Calculated properties

crystal & symmetry & system & experiment & method & remark & result \\
\hline
WFe₅ & P6̄2m & - & - & EAM (force field) & - & lowest optical phonon at the zone centre (negative if imaginary) 73.13 cm⁻¹ \\
SrGaTaO₅ & C2/c & +0.75% uniaxial strain parallel to [010] & - & PBEsol & - & volume 13.7 Å³ per atom \\
Fe3Ni2 & P4/mmm & - & Fe0.6Ni0.4 (alloy, Fm-3m): ordered moment = 2.44 μB (polycrystal, for Fe, 298 K, disordered, neutron scattering) & rev-vdW-DF2 & - & density of states within about 0.2 eV of the Fermi level 0.739 states/eV per atom; spin polarisation near the Fermi level -8.51 %; largest spin moment on one atom 2.437 μB \\
BaCuSn₃ & I4mm & - & - & SevenNet-l3i5 (machine-learned potential) & - & shear modulus (Hill average) 9.46 GPa; Young's modulus (Hill average) 26.44 GPa; elastic constant C11 51.02 GPa; elastic constant C12 36.73 GPa; elastic constant C13 37.36 GPa; elastic constant C33 63.02 GPa \\
Zr3Pd4Sb2As2 & I-42m & - & - & MACE-MPA-0 (machine-learned potential) & - & shear modulus (Hill average) 22.96 GPa; Young's modulus (Hill average) 62.97 GPa; elastic constant C11 107.4 GPa; elastic constant C12 58.59 GPa; elastic constant C13 73.75 GPa; elastic constant C33 108.7 GPa \\
Sn₂Zn₂SeTe₃ & I4/mmm & - & - & r2SCAN & - & density 6.445 g/cm³; mean distance to the nearest neighbour 2.924 Å; lattice constant a 5.935 Å; lattice constant c 12.14 Å; mean distance from the Zn site to its 6 nearest neighbours 2.994 Å \\
Sc₂FeCo & P4/mmm & - & - & LDA & - & density of states within about 0.2 eV of the Fermi level 1.008 states/eV per atom; mean Fermi velocity 2.716 10⁵ m/s; spin polarisation near the Fermi level -51.26 %; largest spin moment on one atom 0.548 μB \\
Mo3VSe4Te4 & Pm & - & - & LDA & - & density of states within about 0.4 eV of the Fermi level 0.396 states/eV per atom \\
PtZr₃S₆Se₂ & R3̄m & - & - & r2SCAN & - & density 4.833 g/cm³; mean distance to the nearest neighbour 2.515 Å; lattice constant a 7.512 Å; lattice constant c 17.27 Å; mean distance from the Pt site to its 6 nearest neighbours 2.440 Å \\
SrSc₂S₃O & Cmc2₁ & +2.25% biaxial strain in (001), no Poisson relaxation & - & HSE06 & - & theoretical smallest direct gap 2.529 eV; energy relative to the unstrained cell 7.543 meV/atom; mean in-plane stress, positive in tension 2.316 GPa \\
Ta₂Se₃ & P2₁/m & under biaxial strain of +0.75% in the (100) plane & - & PBEsol & - & theoretical band gap 0.00 eV \\
Sr₂Cu₃GaSn₄ & P4̄m2 & - & - & PET-MAD-S 1.6 (machine-learned potential) & - & lowest optical phonon at the zone centre (negative if imaginary) -29.04 cm⁻¹ \\
ZnWO₄ & C2/c & - & - & rev-vdW-DF2 & - & theoretical smallest direct gap 3.454 eV \\
SrIr₂Si₂ & I4/mmm & -1.5% uniaxial strain parallel to [100] & - & PET-OMAD-S (machine-learned potential) & - & volume 17.4 Å³ per atom \\
ScWO₄ & Cmmm & - & - & PBEsol & - & theoretical band gap 0.00 eV \\
MgCdRh8Zn4Si2 & I4/mmm & - & - & PBEsol & - & density of states within about 0.4 eV of the Fermi level 0.344 states/eV per atom; shear modulus (Hill average) 90.20 GPa; Young's modulus (Hill average) 234.6 GPa; elastic constant C11 305.7 GPa; elastic constant C12 151.3 GPa; elastic constant C13 148.2 GPa \\
WO₃ & P4̄2₁m & under +3% shear between [110] and [001] & unstrained WO3 (P21/c): band gap = 2.8 eV (approximate) & HSE06@PBE & - & theoretical band gap 2.80 eV \\
Sn2Si4C5Ge & Pmm2 & - & - & PET-OMat-S (machine-learned potential) & - & lowest optical phonon at the zone centre (negative if imaginary) 92.52 cm⁻¹ \\
MoPt3 & R-3m & - & - & r2SCAN & - & elastic constant C13 166.5 GPa; elastic constant C33 448.0 GPa; elastic constant C44 69.68 GPa; Poisson's ratio (Hill average) 0.361; longitudinal speed of sound in a polycrystal 4.534 km/s; transverse speed of sound in a polycrystal 2.117 km/s \\
NaAlSTe & I2₁2₁2₁ & - & - & M11 & - & theoretical band gap 8.03 eV \\
BaSrAu₂S₂Br₂ & P4mm & - & - & PET-MAD-S 1.6 (machine-learned potential) & - & elastic constant C11 17.74 GPa; elastic constant C12 37.58 GPa; elastic constant C13 11.49 GPa; elastic constant C33 50.77 GPa; elastic constant C44 -3.23 GPa \\
MgCd3O4 & Pmmm & +3% biaxial strain in the (001) plane & - & PET-OMat-S (machine-learned potential) & - & energy relative to the unstrained cell 14.13 meV/atom; mean in-plane stress, positive in tension 5.842 GPa \\
SnMoS2Se2 & Pm & at 8 GPa & - & r2SCAN & - & density of states within about 0.2 eV of the Fermi level 0.426 states/eV per atom \\
C₆H₈Ga₂O₄ & P1̄ & - & - & rVV10 & - & bulk modulus 28 GPa \\
monoclinic HfO₂ & P2₁/c & - & volume = 11.53 Å³/atom (diffraction) & MACE-MPA-0 (machine-learned potential) & - & volume 11.8 Å³ per atom \\
Pt₂Ni₃Pb₄ & P3m1 & under biaxial strain of -1.5% in the (0001) plane & - & PBEsol & - & density of states within about 0.2 eV of the Fermi level 0.523 states/eV per atom; energy relative to the unstrained cell 5.776 meV/atom; mean in-plane stress, positive in tension -3.368 GPa \\
KZnSbBr₂Cl₄ & C2 & - & - & LDA & - & theoretical band gap 3.03 eV \\
RaVF₆ & R3̄m & - & - & r2SCAN & - & largest spin moment on one atom 0.960 μB \\
SiCl3At & Pmn21 & - & - & DD-r²SCANH & - & theoretical band gap 6.59 eV \\
Bi2Se3 & P31c & +2% biaxial strain in the (10-10) plane & unstrained Bi2Se3 (R-3m): density = 7.51 g/cm³ (298 K) & r2SCAN & - & lattice constant c 7.619 Å; density 6.870 g/cm³; mean distance to the nearest neighbour 2.703 Å; shortest distance from Se to its first shell of neighbours 2.676 Å; longest distance from Se to its first shell of neighbours 3.111 Å; strain normal to the (10-10) plane -1.325 % \\
SrMg₂Te₃ & P3̄m1 & - & - & LDA (VWN) & - & hole mass (harmonic mean over directions) 0.272 m_e \\
KTiSe2 & C2/c & - & - & PET-OMat-S (machine-learned potential) & without LO-TO splitting & highest zone-center phonon frequency 342 cm⁻¹ \\